DFT results

In experiments on ScN (Fm-3m), the volume is 11.39 Å³/atom (diffraction). rock salt scandium(III) nitride was studied in r²SCAN, where its volume per atom equals 11 A^3/atom.